First-principles data

rVV10 predicts that GaSeI (C2/m, no. 12) has a volume per atom of 31.9 Å³ per atom.
DFT (PBEsol) predicts that CO2 (Ibam, no. 72) has a volume per atom of 7.8 Å³ per atom. In the lab, CO2 (Pa-3) shows a volume of 14.82 Å³/atom (150 K, diffraction).
DFT (PBEsol) predicts that RuRh3Ga4 (P4/mmm, no. 123) has a volume per atom of 13.4 Å³ per atom.
DFT-LDA gives InSbS3 (Cmc21) a volume per atom of 22.5 Å³ per atom.
HSE06 hybrid DFT predicts that orthorhombic perovskite BaPbO3 has a volume per atom of 15.5 Å³ per atom. When it is measured, the volume is 15.44 Å³/atom (diffraction).
DFT-LDA predicts that Zr2Pd3Ag (P4mm, no. 99) has a volume per atom of 16.7 Å³ per atom.
HSE12s gives RuN2 (Pnnm) (+4.5% uniaxial strain along [001]) a volume per atom of 9.0 Å³ per atom.
r2SCAN meta-GGA gives MnNi2Pt9 (P-3m1, no. 164) (remark: doubtful) a volume per atom of 14.6 Å³ per atom.
rVV10 gives ZrS2 (R-3m, no. 166) (ε_biax = +1% in the (0001) plane) a volume per atom of 23.6 Å³ per atom.
r2SCAN meta-GGA predicts that Sr4SbAs (Cmcm, no. 63) has a volume per atom of 35.4 Å³ per atom.
MACE-MPA-0 (machine-learned potential) gives NaCu4P3 (R-3m, no. 166) a volume per atom of 16.6 Å³ per atom.
HSE06 hybrid DFT gives Tl3In2Cl2Br3 (Cm, no. 8) (ε_biax = +1.2% in the (001) plane) a volume per atom of 36.9 Å³ per atom.
r²SCAN+D3(BJ) gives MgCuO2 (Cmme, no. 67) (uniaxially strained by -1.5% along [010]) a volume per atom of 9.2 Å³ per atom.
optB88-vdW gives L12 Pd3Au (Pm-3m, no. 221) a volume per atom of 15.9 Å³ per atom.
DFT (PBEsol) predicts that ilmenite-type ZnGeO3 has a volume per atom of 9.9 Å³ per atom.
WC gives In2SbTe (P4/mmm) a volume per atom of 28.7 Å³ per atom.